Measurements on Sb2Se2S (alloy, Pnma) find a band gap of 1.25 eV (nanostructure, optical absorption). r2SCAN gives Sb2Se2S in R-3m a r2SCAN band gap before spin-orbit correction of 0.14 eV.
r2SCAN gives Pb2CaCs3Cl9 in P-3m1, #164 a r2SCAN band gap before spin-orbit correction of 3.82 eV.